First-principles data

AlBNP in P3m1, under 5 GPa pressure by r2SCAN => volume 11.1 Å³ per atom
NbMo3V8 in P-4m2 by PBEsol => volume 14.1 Å³ per atom
TaAu2 in P63/mmc by HSE06 => volume 17.5 Å³ per atom
WRu2Zn in Fm-3m, under 2.5 GPa pressure by LAK => volume 14.4 Å³ per atom
wurtsalt ZnZrN2 by r2SCAN => volume 12.3 Å³ per atom
wurtzite InP in P63mc, -3% biaxial strain in the (10-10) plane by PET-OMAD-S (machine-learned potential) => volume 24.5 Å³ per atom [experimental value: unstrained InP (F-43m): volume = 25.03 Å³/atom (diffraction)]
BaTlO6I in P312 by HISS+SOC => volume 16.4 Å³ per atom
AlGa2PO7 in Cm by PBEsol => volume 10.8 Å³ per atom
CsCl-type MgLa by HSE06 => volume 31.4 Å³ per atom [experimental value: volume = 31.29 Å³/atom (diffraction)]
InGaAlN3 in Cm by r2SCAN => volume 12.3 Å³ per atom
RbLi2VO4 in I-42m by PBEsol => volume 13.2 Å³ per atom
La4S2TeSeH4 in C2/m, +1.6% (001) biaxial strain by mBEEF => volume 20.2 Å³ per atom
CaPdRuGe2 in I-4m2 by PET-OMat-S (machine-learned potential) => volume 18.6 Å³ per atom
ZrN2O6F2 in P-3m1 by r2SCAN+D3(BJ) => volume 11.8 Å³ per atom
WGe2 in I4/mmm, uniaxial strain ε = -0.5% along [110] by PBEsol => volume 14.9 Å³ per atom
CrFeCoSn in F-43m by PBEsol => volume 12.7 Å³ per atom